Computed values

monoclinic Ru₂YLaCSi₂ (#8) by DFT (PBEsol) → volume 17.3 Å³ per atom
Sn2O3H2 (R-3) by PET-MAD-S 1.6+D3(BJ) (machine-learned potential) → volume 12.9 Å³ per atom
rhombohedral AgBiSe2 (R-3m) by DFT (PBEsol) → volume 23.7 Å³ per atom; vs lab value: volume 24.77 Å³/atom (diffraction)
cubic InFe₃ (#223) by DFT (r2SCAN) → volume 14.1 Å³ per atom
tetragonal AlAu₅ (#123), +1.6% isotropic strain within the (001) plane by EAM (force field) → volume 17.4 Å³ per atom
tetragonal Ga₅P₂AsSb₂ (#119) by PET-OMAD-S+D3(BJ) (machine-learned potential) → volume 23.0 Å³ per atom
trigonal In₂VZr₃C₂ (#156) by hybrid DFT (HSE06) → volume 16.9 Å³ per atom
L12 Pt₃Co, uniaxial strain ε = -0.5% along [001] by DFT (PBEsol) → volume 14.0 Å³ per atom; vs lab value: unstrained Pt3Co (Pm-3m): volume 14.06 Å³/atom (diffraction)
BaZnMnO4 (Fmm2) by DFT (r2SCAN) → volume 13.5 Å³ per atom
orthorhombic Ru₃Mo (#25) by DFT (PBEsol) → volume 13.8 Å³ per atom
tetragonal GaIn₄As₅ (#82) by DFT (PBEsol) → volume 27.0 Å³ per atom
cubic CdIr₂Sc (#225) by hybrid DFT (HSE06) → volume 16.5 Å³ per atom
Ag2Al (Cmmm), -0.5% uniaxial strain along [010] by EAM (force field) (remark: doubtful: it relaxed to a cell whose proportions differ from the given one's by over 8%) → volume 16.8 Å³ per atom
BaLaP2O8 (P-3m1) by MACE-MPA-0 (machine-learned potential) → volume 17.8 Å³ per atom
orthorhombic Co₅Ta₃ (#65), uniaxial strain ε = -2.4% along [010] by DFT (r2SCAN) → volume 12.8 Å³ per atom
Hf2InP (P63/mmc), -0.75% biaxial strain in the (0001) plane by DFT (r2SCAN) → volume 20.3 Å³ per atom
tetragonal Pt₄YCa₃ (#139) by PET-OMAD-S (machine-learned potential) → volume 20.2 Å³ per atom
orthorhombic AgCo₄WNb₂ (#47) by DFT (PBEsol) → volume 13.2 Å³ per atom
triclinic C₁₂H₈Br₂CuN₄ (#2) by r2SCAN+D3(BJ) → volume 11.7 Å³ per atom; vs lab value: volume 12.29 Å³/atom (298 K, diffraction)
trigonal Mo₃TiHf₂C₂ (#156) by DFT (PBEsol) → volume 14.6 Å³ per atom
rhombohedral SbN₉ (#148), external pressure of 1 GPa by r2SCAN+D3(BJ) → volume 13.4 Å³ per atom
cubic GaIn₃O (#221) by TM → volume 20.6 Å³ per atom
cubic PbAg₇ (#225) by DFT (PBEsol) → volume 17.9 Å³ per atom
brookite (titanium(IV) oxide), -0.75% isotropic strain within the (001) plane by DFT (PBEsol) → volume 10.6 Å³ per atom; vs lab value: unstrained TiO2 (Pbca): volume 10.72 Å³/atom (diffraction)
monoclinic NbLuSe₄ (#15) by DFT (r2SCAN) → volume 24.2 Å³ per atom
monoclinic ZnMgSSe (#10) by PET-OMat-S (machine-learned potential) → volume 18.8 Å³ per atom
cubic Ga₃Pu (#221) by DFT (r2SCAN) → volume 19.2 Å³ per atom
cubic caesium lead bromide (#221) by PET-MAD-S 1.6 (machine-learned potential) → volume 41.9 Å³ per atom; vs lab value: volume 40.45 Å³/atom (diffraction)
hexagonal Ni₃Co₃Fe (#176), -2.4% isotropic strain within the (0001) plane by DFT (PBEsol) → volume 10.1 Å³ per atom
hexagonal AlIrY (#189) by DFT (r2SCAN) → volume 19.1 Å³ per atom
Sc6IrTeSe (P-62c) by PET-MAD-S 1.6 (machine-learned potential) → volume 21.1 Å³ per atom
trigonal Pt₄SnS₄Se₆ (#156) by r2SCAN+D3(BJ) → volume 21.0 Å³ per atom